Calculated properties

Calculations on SrVO2 [C2/m] with PET-OMat-S (machine-learned potential) (remark: doubtful) yield a bulk modulus B of 110 GPa. With PBEsol, we obtain for GaNi$_{6}$Nb [No. 123] a computed E$_{gap}$ of 0.00 eV. With r²SCAN, we obtain for SnCo [No. 11] a lowest zone-center optical phonon frequency (negative if imaginary) of 115.4 cm-1. With HSE06+BSE, we obtain for Sr2LaTaO6 [R-3] (remark: doubtful) an E$_{B}$ of the lowest-lying direct exciton of 0.799 eV, a spectral position of the lowest-energy bright exciton of 4.881 eV and a real part of the complex refractive index at 589 nm with excitonic effects of 2.132. Calculations on CaMgSe2 [P4/mmm] with MN15-L yield a directionally averaged hole effective mass (harmonic mean) of 0.438 m_0. Calculations on BeCdSnSiP4 [I-4] with CAM-B3LYP (remark: doubtful: it includes the strain energy of another functional's geometry) yield a ΔH$_{mix}$ relative to BeCdSn$_{2}$P$_{4}$ (I$\bar{4}$) and BeCdSi$_{2}$P$_{4}$ (I$\bar{4}$) of 32.78 meV/atom. With HSE06, we obtain for Au$_{2}$RhSc [No. 123] (uniaxial [110] strain of +1.5%) a lowest zone-center optical phonon frequency (negative if imaginary) of 94.35 cm-1. Calculations on ordered In$_{0.25}$Ga$_{0.75}$P$_{0.75}$Sb$_{0.25}$ [No. 156] with AM05 yield an elastic stiffness constant C$_{44}$ of 31.62 GPa, a polycrystalline Poisson's ratio ν (Hill average) of 0.262, a Vickers hardness predicted by an empirical model of 5.566 GPa, an aggregate compressional wave velocity V$_{P}$ of 4.903 km s⁻¹, a transverse wave speed c$_{T}$ in a polycrystalline solid of 2.785 km s⁻¹ and a Debye temperature from elastic wave velocities of 321.7 K. Calculations on ordered Ga$_{0.5}$Al$_{0.25}$In$_{0.25}$As$_{0.75}$Sb$_{0.25}$ [No. 8] (biaxially strained by -1% in the (100) plane) with r²SCAN yield a lowest zone-center optical phonon frequency (negative if imaginary) of 65.50 cm-1. Calculations on AlHgAsSe [No. 160] with SevenNet-0+D3(BJ) (machine-learned potential) yield a lowest zone-center optical phonon frequency (negative if imaginary) of 44.64 cm-1. With vdW-DF2, we obtain for In$_{2}$HgCu$_{2}$Se$_{3}$S$_{2}$ [No. 8] an average volume per atom of 27.3 Å3/atom. With r2SCAN+rVV10, we obtain for CuPtPd$_{2}$ [No. 123] (with the lattice vectors of Pd$_{2}$PtAu) a near-Fermi-level density of states (DOS, window half-width ≈ 0.2 eV) of 1.485 states/eV per atom and a Fermi velocity averaged over the Fermi surface of 2.581 10⁵ m/s. Calculations on Al2CoPt2RuTi2 [No. 21] with r²SCAN yield an average volume per atom of 14.2 Å3/atom. With HSE12, we obtain for Sr2SbCl [R-3m] an average volume per atom of 35.1 Å3/atom. Calculations on ZrSi$_{4}$C$_{5}$ [No. 82] with PET-OMAD-S (machine-learned potential) yield an average volume per atom of 11.4 Å3/atom. Calculations on MnAlPb [Pnma] with HSE06 yield an average volume per atom of 21.9 Å3/atom. With r²SCAN, we obtain for KGaGeSeS3 [P1] a mean bond length at the Se site for 2-fold coordination of 2.395 angstrom. With AM05, we obtain for tetragonal WO$_{3}$ [No. 130] (+3% strain along [110], no Poisson relaxation) a strain energy of 12.63 meV/atom and a tension-positive uniaxial stress of 9.789 GPa. Calculations on RbPt2Se3 [R-3m] with PBEsol yield a ΔE$_{f}$ of -0.63 eV per atom. With B3PW91, we obtain for La$_{4}$O$_{4}$TeS [No. 65] a computed E$_{g}$ (direct) of 3.808 eV. With PBEsol+DMFT, we obtain for ZrTiPd [I4mm] a long-time d-shell moment in the paramagnet (maximum over sites) of 0.166 Bohr magnetons, a largest equal-time local magnetic moment of any d shell of 1.647 Bohr magnetons and a ratio of the quasiparticle effective mass to the band mass of 1.107. Calculations on In$_{4}$CuNi [No. 123] with rMS-RPBEl yield a ΔE$_{f}$ of -0.10 eV per atom. Calculations on Ta2ZrN3 [P-62c] with PET-OMat-S (machine-learned potential) yield an average volume per atom of 12.1 Å3/atom. Calculations on IrMoNbZr [No. 216] with MACE-MPA-0 (machine-learned potential) (remark: without LO-TO splitting) yield an ω$_{max}$(Γ) of 216 cm-1. Calculations on CaAg2Te2 [P-3m1] with PBEsol yield a bulk modulus B of 50 GPa. Calculations on BiIn [No. 129] (applied [100]–[001] shear of +2.25%) with WC yield a Fermi velocity averaged over the Fermi surface of 6.465 10⁵ m/s. Calculations on AlB2-type NbB2 [P6/mmm] with PET-MAD-S 1.6 (machine-learned potential) yield an average volume per atom of 9.3 Å3/atom. With LDA, we obtain for Fe3InAl2 [P4/mmm] (remark: doubtful: it relaxed to a cell whose proportions differ from the given one's by over 8%) an average volume per atom of 12.3 Å3/atom. Calculations on Tl$_{2}$CaGeSe$_{4}$ [No. 121] with PBE0-1/3 (remark: without LO-TO splitting) yield an ω$_{max}$(Γ) of 281 cm-1. With r2SCAN+D3(BJ), we obtain for NbBiO$_{4}$ [No. 15] an average volume per atom of 13.0 Å3/atom. In experiments on NbBiO4 (P-1), the volume is 13.55 Å³/atom (diffraction). With r2SCAN0, we obtain for Li2MgCdSb2 [P-4m2] an average volume per atom of 24.3 Å3/atom. Calculations on Sn$_{2}$Sc$_{6}$N [No. 225] with r²SCAN yield a polycrystalline Poisson's ratio ν (Hill average) of 0.294, an aggregate compressional wave velocity V$_{P}$ of 5.437 km s⁻¹, a transverse wave speed c$_{T}$ in a polycrystalline solid of 2.935 km s⁻¹ and a Debye temperature from elastic wave velocities of 358.4 K.